Simulation summary

* CaZrCo10 (P6/mmm): rev-vdW-DF2 density of states within about 0.4 eV of the Fermi level 1.458 states/eV per atom, spin polarisation near the Fermi level -62.20 %, largest spin moment on one atom 1.558 μB
* rock-salt CoO: MACE-MPA-0 (machine-learned potential) (remark: not the ground state; without LO-TO splitting) top optical phonon 238 cm⁻¹ [experimental value: highest zone-centre phonon = 335.2 cm⁻¹ (295 K, infrared reflectivity)]
* Ru₂RhCo (No. 10): DFT-LDA density of states within about 0.2 eV of the Fermi level 1.123 states/eV per atom, mean Fermi velocity 4.629 10⁵ m/s
* ZnGeN₂ (No. 160): PET-OMAD-S+D3(BJ) (machine-learned potential) energy of formation -0.21 eV per atom
* ordered Ge₁.₅Si₀.₅C (No. 156), pressure: 0.5 GPa: DFT-LDA density of states within about 0.2 eV of the Fermi level 0.295 states/eV per atom
* CdSc₂S₄ thiospinel: DFT (PBEsol) mean electron mass 0.24 electron masses
* NbWS₂Se₂, nanosheet: MS2 (remark: doubtful: it includes the strain energy of another functional's geometry) energy of formation -0.84 eV per atom
* TiNbWN₃ (No. 44): DFT (PBE) energy of formation -0.88 eV per atom